Simulation summary

r2SCANh predicts that Mg5Al2O8 (space group R3m) has an enthalpy of formation of -3.09 eV/atom.

r2SCAN+D3 gives Cd2O(OH)2 (space group P-3m1, No. 164) an enthalpy of formation of -1.18 eV/atom.

r2SCAN gives double perovskite La2MgSnO6 an enthalpy of formation of -3.08 eV/atom.

PBEsol gives NiPt3 (space group P4/mmm, No. 123) an enthalpy of formation of -0.05 eV/atom.

r2SCAN gives BaPd2As2 (space group I4/mmm) an enthalpy of formation of -0.85 eV/atom.

r2SCAN0 gives CsBeF3 (space group Pnma, No. 62) an enthalpy of formation of -3.46 eV/atom.

r2SCAN predicts that CaPtIn4 (space group Cmcm, No. 63) has an enthalpy of formation of -0.59 eV/atom.

r2SCAN+rVV10 gives MnPdPt2 (space group P4/mmm, No. 123) an enthalpy of formation of -0.46 eV/atom.

r2SCAN gives LiW2BO8 (space group P2, No. 3) an enthalpy of formation of -2.36 eV/atom.

r2SCAN+rVV10 predicts that Ba2Rh4GaSb (space group P-3m1, No. 164) has an enthalpy of formation of -0.53 eV/atom.

r2SCAN+D4 gives (H3O)Cl3·H2O (space group P21/m) an enthalpy of formation of -0.82 eV/atom.

PBE predicts that CsMo3Se3 (space group P6_3/m, No. 176) has an enthalpy of formation of -0.75 eV/atom.

r2SCAN+U predicts that Cs2V5O13 (space group C2) has an enthalpy of formation of -2.37 eV/atom.

r2SCAN+U gives Ca2Fe2O5 (space group Pmm2, No. 25) an enthalpy of formation of -2.36 eV/atom. Measurements on Ca2Fe2O5 (Pnma) find a formation enthalpy of -2140 kJ/mol (298 K, thermochemical tables).

HSEsol predicts that LuGeCl7 (space group R-3, No. 148) has an enthalpy of formation of -1.67 eV/atom.

r2SCAN predicts that YAsSe (space group Pnma, No. 62) has an enthalpy of formation of -1.66 eV/atom.

r2SCAN+rVV10 gives Cs3VF6 (space group I4/m, No. 87) an enthalpy of formation of -3.22 eV/atom.

r2SCAN+U predicts that MnAs2O7 (space group P2_1, No. 4) has an enthalpy of formation of -1.47 eV/atom.

r2SCAN predicts that LiLuPb (space group P6_3mc, No. 186) has an enthalpy of formation of -0.56 eV/atom.

PBE gives NaCuCl2 (space group R-3m, No. 166) an enthalpy of formation of -1.14 eV/atom.

r2SCAN+rVV10 predicts that Cs2ThUSe6 (space group Fm-3m, No. 225) has an enthalpy of formation of -1.55 eV/atom.

HSEsol predicts that K3Cu3PN (space group R3m, No. 160) has an enthalpy of formation of -0.16 eV/atom.

r2SCAN+rVV10 gives Ta3BN (space group Pnma, No. 62) an enthalpy of formation of -0.98 eV/atom.

r2SCAN+U gives FeReF6 (space group P-1, No. 2) an enthalpy of formation of -2.42 eV/atom.

r2SCAN gives Ba2PaPuO6 (space group Fm-3m, No. 225) an enthalpy of formation of -3.45 eV/atom.

r2SCAN gives Ta5NiGe2 (space group I4/mcm, No. 140) an enthalpy of formation of -0.38 eV/atom.

PBE predicts that V5SnB2 (space group I4/mcm, No. 140) has an enthalpy of formation of -0.38 eV/atom.

r2SCAN predicts that SrRhPd4As3 (space group Cmcm, No. 63) has an enthalpy of formation of -0.65 eV/atom.

r2SCAN gives Zr5Sn3Si (space group P6_3/mcm, No. 193) an enthalpy of formation of -0.77 eV/atom.

r2SCAN gives Be2AlF7 (space group C2/m, No. 12) an enthalpy of formation of -3.62 eV/atom.

r2SCAN+U+rVV10 predicts that VO2(M1) has an enthalpy of formation of -2.46 eV/atom. Experimentally, it has a formation enthalpy of -341.1 kcal/mol for V2O4 (α, 298 K).

r2SCAN gives GdZr2B6 (space group P6_3/mmc, No. 194) an enthalpy of formation of -0.85 eV/atom.